SrNiSi3 (I4mm): calculated and measured properties

Debye temperature
- experiment: 458 K (polycrystal, calorimetric, low-temperature heat capacity)
- calculated, r2SCAN: 479 K

Lattice constant a
- experiment: 4.193 Å (X-ray powder diffraction)
- calculated, r2SCAN: 4.172 Å

Lattice constant c
- experiment: 9.791 Å (X-ray powder diffraction)
- calculated, r2SCAN: 9.776 Å